Compound	Symmetry	Case	Method	Result	experiment
Cs2HgCl4	P21	+0.8% equibiaxial strain in (010)	HSE06@PBE	calculated E_g 4.32 eV	-
InGaAsP	Pmm2	-	PBE	atomic volume 25.0 A^3/atom	-
Zr2Ta2TiSe10	P3m1	-	rev-vdW-DF2	near-Fermi-level density of states (DOS, window half-width ≈ 0.4 eV) 0.383 states/eV per atom	-
S	P3221	+1.5% biaxial strain in the (0001) plane	GW (G₀W₀@PBE)	calculated E_g 3.42 eV	unstrained S (orthorhombic, Fddd): band gap 2.6 eV
KF	Fm-3m	+2.4% equibiaxial strain in (001)	LDA	strain-induced change in total energy 4.892 meV per atom; avg. in-plane stress (+ = tension) 2.196 GPa	-
RuCo3Si8	R-3m	uniaxial strain ∥ [1-100]: +2.4%, transverse dimensions constant	PBE	average nearest-neighbor distance 2.327 Å; shortest Co–neighbor distance in the first coordination shell 2.275 Å; first-shell Co bond distance (max.) 2.371 Å	-
Hf4SO7	P1	-	LDA	calculated minimum direct energy gap 3.277 eV	-
GaP	P63/mmc	-	LDA	atomic volume 23.5 A^3/atom	GaP (F-43m): volume 20.24 Å³/atom (diffraction)